First-principles data

Calculations on tetragonal CuHg2InS4 [No. 121] (temperature: 300, mass of: Hg, mass: 89.0) with Boltzmann equation in the hybrid HSE06, with Hg's mass set to 89 yield an average lattice thermal conductivity at 300 K from the Boltzmann transport equation (HSE06, mass of one element changed) of 3.10 W/(m K), a maximum directional κ_lat at T = 300 K from the phonon BTE with HSE06 force constants and an artificial mass for one element of 3.20 W/(m K), a phonon thermal conductivity κph in the lowest-κ direction at 300 K, from the Boltzmann equation with the HSE06 hybrid functional and a modified mass for one element of 2.90 W/(m K), a phonon thermal conductivity anisotropy (highest/lowest direction) at 300 K from the Boltzmann equation in HSE06, with mass substitution on one element of 1.10, a directionally averaged lattice thermal conductivity of the isotopically pure crystal at 300 K from the Boltzmann transport equation using HSE06, with an altered atomic mass for one element of 3.11 W/(m K) and a HSE06-BTE average phonon linewidth normalized by frequency at 300 K with mass substitution on one element of 3.59 %.

Calculations on the (103) surface of Cu2MgO4 [I41/amd] with r2SCAN+U yield a surface energy σ of 1.1 J m-2.

Calculations on rhombohedral AlGeO3 [No. 148] with r²SCAN yield a volume of 9 Å^3/atom.

With derived from perturbation theory for the dielectric response (r2SCAN), we obtain for orthorhombic lithium orthotitanate [No. 63] a largest principal refractive index of 1.78 and a largest principal Born effective charge of Ti of 3.50 e.

With r2SCAN+rVV10, we obtain for a (21-34)-oriented rhombohedral Rb12Au6O surface [No. 148] (remark: perhaps lowered by a distortion) a surface energy σ of 0.2 J m-2.

Calculations on CaTeO3 [P21] with r2SCAN+rVV10 yield a volume of 17 Å^3/atom. In the lab, CaTeO3 (P21) shows a volume of 17.48 Å³/atom (diffraction).

Calculations on orthorhombic Pb2MgO3 [No. 62] with r²SCAN yield a magnetic moment of 0.0 μB per atom.

Calculations on chalcopyrite MgSiAs2 [I-42d] with HSE06+D3 yield an enthalpy of formation of -0.4 eV/atom.

Calculations on tetragonal Cu2InGaS4 [No. 121] with r²SCAN yield a r2SCAN-BTE phonon thermal conductivity at 300 K, maximised over all directions of 8.81 W/(m K).

Calculations on layered perovskite Ca3Ti2O7 with DD-r2SCANH yield a DD-r2SCANH minimum direct gap minus fundamental gap of 0.05 eV.

Calculations on rhombohedral Mn7F16 [No. 148] with r2SCAN+U yield a max. atomic moment of 4.16 μB, a net magnetization of 0.00 T and a ferromagnetic stabilization energy relative to the lowest competing magnetic order of -3 meV per magnetic atom.

With r²SCAN, we obtain for a (10-10)-oriented zirconium tin carbide MAX phase surface [No. 194] an electron work function of 3.7 eV.

Calculations on pyrochlore yttrium pyrogermanate [No. 227] (temperature: 300, grain: 20, mass of: O, mass: 16.5) with Boltzmann equation in the hybrid HSE06, with O's mass set to 16.5 yield a proportion of lattice thermal conductivity due to interband phonon tunnelling at 300 K (Boltzmann transport, HSE06, modified mass for one element) of 10.21 %, a 4ph share of the total scattering rate of heat-carrying phonons at 300 K (HSE06 phonon BTE, mass substitution on one element) of 11.0 %, a Λ50% of κL accumulation (300 K, BTE, HSE06, one element's mass changed) of 36.8 nm, an a-axis phonon thermal conductivity κph at T = 300 K from HSE06 Boltzmann transport with one element's mass artificially changed of 6.01 W/(m K), a κph,b (300 K, HSE06 BTE, modified mass for one atomic species) of 6.01 W/(m K) and a HSE06 phonon thermal conductivity in the c direction at 300 K from the Boltzmann transport equation with the mass of one atomic species changed of 6.01 W/(m K).

With r2SCAN+rVV10, we obtain for ScGaO3 [P63cm] a bulk elastic modulus of 202 GPa.

With r²SCAN, we obtain for a (10-11)-oriented hexagonal SrIn2As2 surface [No. 194] a surface energy σ of 0.7 J m-2.

Calculations on a (01-18)-oriented rhombohedral SmBiTe3 surface [No. 160] with r2SCAN+D4 yield a surface energy σ of 0.4 J m-2.